Within SOGGA, Ti2B (R-3m) is found to have a volume per atom of 14 A^3/atom. Within HSE06, Sc2GaN3 (C2/c) is found to have a volume per atom of 11 A^3/atom. delta-Pd₂Al₃ (ε_biax = -1% in the (112̄0) plane) was studied in PBEsol, where its volume per atom equals 16 A^3/atom. Al₃B₂NP₄ (#160) was studied in PET-MAD-S 1.6 (machine-learned potential), where its volume per atom equals 15 A^3/atom. Cd₃ZnO₄ (#215) was studied in WC, where its volume per atom equals 15 A^3/atom. Ca₃PbSe₄ (#47) was studied in AM05, where its volume per atom equals 27 A^3/atom. Within MACE-MPA-0 (machine-learned potential), V2Nb2CN3 (Amm2) is found to have a volume per atom of 10 A^3/atom. AlInP₂ (#31) was studied in PET-OMat-S (machine-learned potential), where its volume per atom equals 23 A^3/atom. Be₂Zn₃CdSe₂Te₄ (#5) (under uniaxial strain of +2% in the [100] direction) was studied in HSE06, where its volume per atom equals 26 A^3/atom. Within HSE06, GeS₂ (#58) is found to have a volume per atom of 22 A^3/atom. In experiments on GeS2 (I-42d), the volume is 22.88 Å³/atom (diffraction). Al2CTe (P-4m2) was studied in PBEsol, where its volume per atom equals 19 A^3/atom. Within PBEsol, NbPd₆Ga (#123) is found to have a volume per atom of 15 A^3/atom.